Computed values

Experimentally, MgI2 (P-3m1) has a volume of 34.18 Å³/atom (150 K, diffraction). When CdI2-type MgI2 is calculated with PBE+D4, the atomic volume is 33.7 A^3/atom.